Simulation summary

SrTeO4 [R-3m]
functional: DFT-r2SCAN
mean atomic volume: 13 Å³ per atom
observed: SrTeO4 (Pbcn): volume = 15.40 Å³/atom (295 K, diffraction)

Ca₄Co [Pm3̄m, no. 221]
functional: DFT (LDA)
mean atomic volume: 30 Å³ per atom

Ag2CuAl [P4/mmm]
functional: HISS
mean atomic volume: 15 Å³ per atom

scandium nitride (ScN) [P6̄m2, no. 187]
functional: DFT (LDA)
mean atomic volume: 11 Å³ per atom
observed: ScN (Fm-3m): volume = 10.94 Å³/atom (diffraction)

In₄Al₃N₇ [R3m, no. 160]
functional: DFT-HSE06
mean atomic volume: 13 Å³ per atom

WZrTa2Ge2 [I4mm]
functional: DFT-PBEsol
mean atomic volume: 17 Å³ per atom

BaPtTe [P-6m2]
functional: optB86b-vdW
mean atomic volume: 29 Å³ per atom

pyrite-type SiN₂
functional: DFT (LDA)
mean atomic volume: 7 Å³ per atom

In₃Al₂P₃Sb₂ [R3m, no. 160]
functional: DFT-r2SCAN
mean atomic volume: 27 Å³ per atom

La₂Fe₂Al₂C [C2/m, no. 12], (001) biaxial strain, ε = -0.8%
functional: DFT-PBEsol
mean atomic volume: 18 Å³ per atom

Ca₂Zn₂SiGe [P6̄m2, no. 187]
functional: PET-OMAD-S (machine-learned potential)
mean atomic volume: 21 Å³ per atom

SiW [P4/nmm, no. 129]
functional: DFT (LDA)
mean atomic volume: 14 Å³ per atom